DFT results

SrHOI in #62 by HISS => calculated energy gap 5.25 eV
Ta$_5$W$_4$Cu in #123 by SOGGA => calculated energy gap 0.00 eV
ScZr$_3$Sb$_2$P$_2$ in #8 by PBEsol => calculated energy gap 0.00 eV
HfZrS$_4$ in #15 by HISS+SOC => calculated energy gap 2.25 eV
Ba$_2$Fe$_2$OSe$_2$F$_2$ in #139, (100) surface, 4.1 Å thick layer by HSE06 => calculated energy gap 1.86 eV
Rh$_2$Sn in #62, (110) surface, 6.7 Å thick layer by HSE06 => calculated energy gap 0.00 eV
PtNiZn$_3$ in #15, (001) surface, 4.3 Å thick layer by PBEsol => calculated energy gap 0.00 eV
YRhGa in #62, (010) surface, 6.4 Å thick layer by HISS => calculated energy gap 0.00 eV
H2CoO2 in P-3m1, sheet, 3 layers by rev-vdW-DF2 => calculated energy gap 0.00 eV
4H-PbI$_2$, nanosheet, layer count 3 by HSE06@PBE => calculated energy gap 3.01 eV; vs measured: PbI2 (P63mc): optical gap = 2.58 eV (nanostructure, 3 layers, 3 nm, 4 K, exciton photoluminescence peak wavelength)
Y$_3$Ge$_2$ in #127, (100) surface, 3.8 Å thick layer by HISS => calculated energy gap 0.00 eV
CaAgCuSi2, (100) film, about 8 Å thick by HSE06 => calculated energy gap 0.00 eV